r2SCAN run on C15 Laves phase BaPd2 (Fd-3m) finished: heat of formation = -0.66 eV/atom
MACE-MPA-0 (machine-learned potential) run on Zr3Ti3Ge2P (#189) finished: heat of formation = -0.93 eV/atom
r2SCAN run on Rh2Ni3 (I4/mmm) finished: heat of formation = 0.03 eV/atom
PBEsol run on VMoSi4C6 (#156) finished: heat of formation = 0.05 eV/atom
TM run on magnesium gallium tin arsenide MgGa2SnAs4 (#121) finished: heat of formation = -0.28 eV/atom
PBEsol run on Zn3PCl2I (#6) finished: heat of formation = -0.73 eV/atom
SevenNet-l3i5 (machine-learned potential) run on scandium titanium nitride Sc2TiN3 (#139) finished: heat of formation = -1.88 eV/atom
optB88-vdW run on Ta6CSb (R-3) finished: heat of formation = -0.06 eV/atom
LDA run on bismuth selenide iodide (#12) (remark: doubtful: it includes the strain energy of another functional's geometry) finished: heat of formation = -0.55 eV/atom; vs experiment: BiSeI (Pnma): formation enthalpy = -102.4 kJ/mol (powder, 298 K, EMF with an ionic-liquid electrolyte)
PBEsol+D3(BJ) run on calcium tin oxide CaSn3O4 (#190) (remark: doubtful: it includes the strain energy of another functional's geometry) finished: heat of formation = -1.77 eV/atom
PBEsol run on Hf3ZrCN3 (#25) finished: heat of formation = -1.70 eV/atom
BLYP run on In2AgSn2 (P3m1) finished: heat of formation = 0.07 eV/atom
PET-OMAD-S (machine-learned potential) run on Y6Ge3Se2S (#12) finished: heat of formation = -1.50 eV/atom
AM05 run on ZnTa2O6 (Imm2) finished: heat of formation = -2.52 eV/atom
r2SCAN run on Ti5In3 (Cmmm) finished: heat of formation = -0.18 eV/atom
PET-OMat-S (machine-learned potential) run on Ti-W-Al compound Ti2WAl9 (#69) finished: heat of formation = -0.33 eV/atom
PBEsol run on zirconium platinum oxide ZrPt2O6 (#162) finished: heat of formation = -1.52 eV/atom
PET-OMat-S (machine-learned potential) run on MnIrGa (I4mm) (remark: not the ground state) finished: heat of formation = -0.22 eV/atom
PBEsol run on WMoPt2 (I4/mmm) finished: heat of formation = -0.26 eV/atom
mBEEF run on RbScGeBr3Cl3 (#1) finished: heat of formation = -1.75 eV/atom
MS-B86bl run on Ba-Ca-La-Ir compound BaCa2LaIr (#123) (remark: doubtful: it includes the strain energy of another functional's geometry) finished: heat of formation = -0.20 eV/atom
r2SCAN+rVV10 run on Ti-Bi compound Ti3Bi2 (#166) finished: heat of formation = -0.26 eV/atom
r2SCAN run on Cd4Sn2SeTe5 (#156) finished: heat of formation = -0.39 eV/atom
r2SCAN run on Ti-W-Ga compound Ti4WGa3 (#123) finished: heat of formation = -0.40 eV/atom